Simulation summary

Task: estimate the PBEsol result for CaLu2Au3 (P4/mmm) (remark: without LO-TO splitting).
Answer: highest Γ-point phonon frequency 184 cm-1

Q: What does PBEsol give for Zn2Hg2BeSe5 (I-4m2, tetragonal) (remark: without LO-TO splitting)?
A: The highest Γ-point phonon frequency is 469 cm-1.

Q: What does GFN1-xTB (tight binding) give for GaIn4P4Sb (Imm2, orthorhombic) (at 4.5 GPa) (remark: without LO-TO splitting)?
A: The highest Γ-point phonon frequency is 389 cm-1.

Q: What does MACE-MPA-0 (machine-learned potential) give for RuNiSrGe2 (I-4m2, tetragonal) (-3% biaxial strain in the (001) plane) (remark: without LO-TO splitting)?
A: The highest Γ-point phonon frequency is 239 cm-1.

Task: estimate the r²SCAN+rVV10 result for GeBi2Te4 (R-3m) (-1.5% uniaxial strain along [0001], other dimensions held) (remark: without LO-TO splitting).
Answer: highest Γ-point phonon frequency 153 cm-1
In experiments on unstrained GeBi2Te4 (R-3m), the highest zone-centre phonon is 152 cm⁻¹ (single crystal, 300 K, Raman scattering).

Q: What does PBEsol give for InPdPt (C2/m, monoclinic) (+5.4% shear strain between [010] and [001]) (remark: without LO-TO splitting)?
A: The highest Γ-point phonon frequency is 196 cm-1.

Q: What does PBEsol give for Hf3MgN4 (Pm-3m, cubic) (+3.6% shear strain between [001] and [110]) (remark: without LO-TO splitting)?
A: The highest Γ-point phonon frequency is 550 cm-1.

Task: estimate the HSE06 result for Rh6Zr2B (Fm-3m, cubic) (remark: without LO-TO splitting).
Answer: highest Γ-point phonon frequency 617 cm-1

Task: estimate the HSE06 result for Pt3Co (C2/m, monoclinic) (+2.4% biaxial strain in the (001) plane) (remark: without LO-TO splitting).
Answer: highest Γ-point phonon frequency 206 cm-1

Q: What does HSE06 give for L12 Ni3Mn (Pm-3m, cubic) (-2% uniaxial strain along [110]) (remark: without LO-TO splitting)?
A: The highest Γ-point phonon frequency is 299 cm-1.

Q: What does r²SCAN+D3(BJ)-ATM give for RbCdInCl6 (P312) (remark: without LO-TO splitting)?
A: The highest Γ-point phonon frequency is 272 cm-1.

Q: What does r2SCAN give for Mo3CrZrTa (R3m, rhombohedral) (on the lattice of HfZrCrMo3) (remark: without LO-TO splitting)?
A: The highest Γ-point phonon frequency is 335 cm-1.

Q: What does PBEsol give for Ca2SrNP (P4/mmm, tetragonal) (remark: without LO-TO splitting)?
A: The highest Γ-point phonon frequency is 348 cm-1.

Task: estimate the HSE06 result for NbPO5 (P4/nmm) (+1.6% biaxial strain in the (100) plane, other dimensions held) (remark: without LO-TO splitting).
Answer: highest Γ-point phonon frequency 1169 cm-1

Task: estimate the HSE06 result for Ga2AgLa (R-3m, rhombohedral) (remark: without LO-TO splitting).
Answer: highest Γ-point phonon frequency 184 cm-1

Q: What does PET-OMat-S (machine-learned potential) give for RhTi2 (Fd-3m, cubic) (remark: without LO-TO splitting)?
A: The highest Γ-point phonon frequency is 435 cm-1.